First-principles data

Crystal & Space group & System & measured & Method & Remark & Maximum zone-center phonon frequency (no LO-TO splitting) [cm⁻¹] \\
\hline
Si (elemental silicon) & C2/m & +1.2% strain applied along the [100] axis & unstrained Si (Fd-3m): highest zone-centre phonon 520 cm⁻¹ (Raman scattering) & PET-MAD-S 1.6 (machine-learned potential) & without LO-TO splitting & 532 \\
lead zirconium titanium oxide (Pb$_{3}$ZrTi$_{2}$O$_{9}$) & Cmm2 & - & - & DFT-PBE & without LO-TO splitting & 751 \\
CuAu-type In$_{0.5}$Ga$_{0.5}$As & - & (001) plane strained biaxially by +1.6%, remaining dimensions unchanged & - & CHGNet 0.3.0 (machine-learned potential) & without LO-TO splitting & 168 \\
Al2AgCu & P-6m2 & - & - & DFT-PBEsol & without LO-TO splitting & 288 \\
wurtzite copper monochloride & P6$_{3}$mc & +1.6% strain applied along the [1$\bar{1}$00] axis & unstrained CuCl (F-43m): highest zone-centre phonon 166 cm⁻¹ (4.2 K, inelastic neutron scattering) & DFT-PBE & without LO-TO splitting & 243 \\
Cs2PdF6 & Fm-3m & - & - & PET-MAD-S 1.6+D3(BJ) (machine-learned potential) & without LO-TO splitting & 592 \\
In2S3 & Cc & - & In2S3 (beta, I41/amd): highest zone-centre phonon 368 cm⁻¹ (300 K, Raman) & DFT-PBEsol & without LO-TO splitting & 334 \\
TiN (titanium(III) nitride) & - & - & - & DFT-PBEsol & without LO-TO splitting & 535 \\